{"formula": "Cu2ClI", "sg": "P4mm", "xc": "PBE+D3(BJ)", "lattice parameter along the a axis [Å]": 3.915, "c-axis lattice parameter [Å]": 5.643, "ρ [g/cm³]": 5.559, "⟨d_NN⟩ [Å]": 2.466}
{"formula": "GeSi3O8", "sg": "P2/m", "case": "(001) in-plane biaxial strain of +1%", "xc": "HSE06@PBE", "computed electronic band gap [eV]": 5.31}
{"formula": "InGa2N2As", "sg": "I-4m2", "xc": "PBE", "ρ [g/cm³]": 5.886, "⟨d_NN⟩ [Å]": 2.151, "lattice parameter along the a axis [Å]": 3.615, "c-axis lattice parameter [Å]": 15.42, "average N-site bond length (4 nearest neighbors) [Å]": 2.139}
{"formula": "wurtzite CdSe", "case": "uniaxial ε_[0001] = +1%, ε_⊥ = 0", "xc": "PBE", "frequency of the lowest Γ-point optical mode (negative values denote imaginary frequencies) [1/cm]": 35.63}
{"formula": "GaAlN2", "sg": "P3m1", "case": "P3m1 site ordering, fraction of unlike pairs = 17%", "xc": "PET-MAD-S 1.6 (machine-learned potential)", "V/N [Å^3/atom]": 10.9}
{"formula": "PtGe", "sg": "R-3m", "case": "in the SnGe lattice", "xc": "PBE", "N(E) within ~0.2 eV of E_F [states/eV per atom]": 1.346}
{"formula": "Ni2OSI2", "sg": "Pmm2", "case": "under +1.2% shear between [010] and [001]", "xc": "LDA", "N(E) within ~0.2 eV of E_F [states/eV per atom]": 0.547}
{"formula": "Cu6InSn", "sg": "P4/mmm", "case": "(001) in-plane biaxial strain of +0.5%", "xc": "PBE", "V/N [Å^3/atom]": 14.6}
{"formula": "Ge2SSe", "sg": "P21/m", "case": "+1.5% shear strain between [100] and [010]", "xc": "HSE06@PBE", "remark": "doubtful: the step to a band edge, which was taken from another method's bands, may not hold here", "computed minimum direct band gap [eV]": 1.599, "experiment": "unstrained Ge2SSe (alloy, Pnma): smallest direct gap = 1.38 eV (polarised absorption and photoreflectance)"}
{"formula": "zinc-blende BP", "sg": "F-43m", "xc": "GW (G0W0@PBE)", "computed minimum direct band gap [eV]": 4.270, "experiment": "BP (F-43m): smallest direct gap = 4.25 eV (film, photo- and electroreflectance)"}
{"formula": "ZrSe2", "sg": "P-3m1", "xc": "PBE+D3(BJ)", "incompressibility [GPa]": 35}
{"formula": "Sn7Si", "sg": "P3m1", "case": "(0001) in-plane biaxial strain of +0.75%", "xc": "SCAN", "energy relative to the unstrained structure [meV per atom]": 1.133, "average in-plane stress (tensile positive) [GPa]": 0.713}
{"formula": "TiO2", "sg": "Fd-3m", "case": "+1.5% biaxial strain in the (001) plane", "xc": "GFN1-xTB (tight binding)", "energy relative to the unstrained structure [meV per atom]": 1.674, "average in-plane stress (tensile positive) [GPa]": 0.842}
{"formula": "ReBiO4", "sg": "Cmcm", "xc": "LDA", "c-axis lattice parameter [Å]": 5.468, "ρ [g/cm³]": 9.731, "experiment": "a = 3.839, b = 14.914, c = 5.534 Å (diffraction, on the paper's own axes)"}
{"formula": "NbW2MoS8", "sg": "Pmm2", "case": "(010) in-plane biaxial strain of +3%", "xc": "PBE+D3(BJ)", "N(E) within ~0.4 eV of E_F [states/eV per atom]": 0.230, "energy relative to the unstrained structure [meV per atom]": 25.07, "average in-plane stress (tensile positive) [GPa]": 7.473}
{"formula": "GaS", "sg": "R-3m", "case": "(0001) in-plane biaxial strain of -2.4%", "xc": "SevenNet-0+D3(BJ) (machine-learned potential)", "frequency of the lowest Γ-point optical mode (negative values denote imaginary frequencies) [1/cm]": 55.32}
{"formula": "SnSi7Ge8", "sg": "Pm", "xc": "PBE", "harmonic mean of the directional hole effective masses [mₑ]": 0.146}
{"formula": "Cd2AsI", "case": "free-standing 2D crystal, in the Cd2AsBr lattice", "xc": "PBE", "frequency of the lowest Γ-point optical mode (negative values denote imaginary frequencies) [1/cm]": 34.21}
{"formula": "Fe3CoPdCu", "sg": "Amm2", "xc": "PBE", "magnetic moment per atom [μB per atom]": 1.67}
{"formula": "Hf2Co12P7", "sg": "P-6", "case": "ferromagnetically ordered", "xc": "PBEsol", "lattice parameter along the a axis [Å]": 8.799, "c-axis lattice parameter [Å]": 3.483, "ρ [g/cm³]": 9.108, "⟨d_NN⟩ [Å]": 2.210}
{"formula": "La2NiTi3O10", "sg": "I-4m2", "case": "+1.5% biaxial strain in the (110) plane", "xc": "PBE", "N(E) within ~0.4 eV of E_F [states/eV per atom]": 0.163}
{"formula": "YAlN2", "sg": "P3m1", "xc": "PBEsol", "Voigt–Reuss–Hill shear modulus [GPa]": 42.56, "polycrystalline Young's modulus (Hill) [GPa]": 115.8, "C11 [GPa]": 200.0, "C12 [GPa]": 92.71, "C13 [GPa]": 113.8}
{"formula": "Li6O2ClBr", "sg": "P4/mmm", "xc": "PBEsol", "V/N [Å^3/atom]": 11.8}
{"formula": "cubic BaZrO3", "sg": "Pm-3m", "case": "+1.6% biaxial strain in (110), no Poisson relaxation", "xc": "HSE06@PBE", "computed minimum direct band gap [eV]": 5.083, "experiment": "unstrained BaZrO3 (cubic perovskite, Pm-3m): smallest direct gap = 4.86 eV (UV-visible transmittance)"}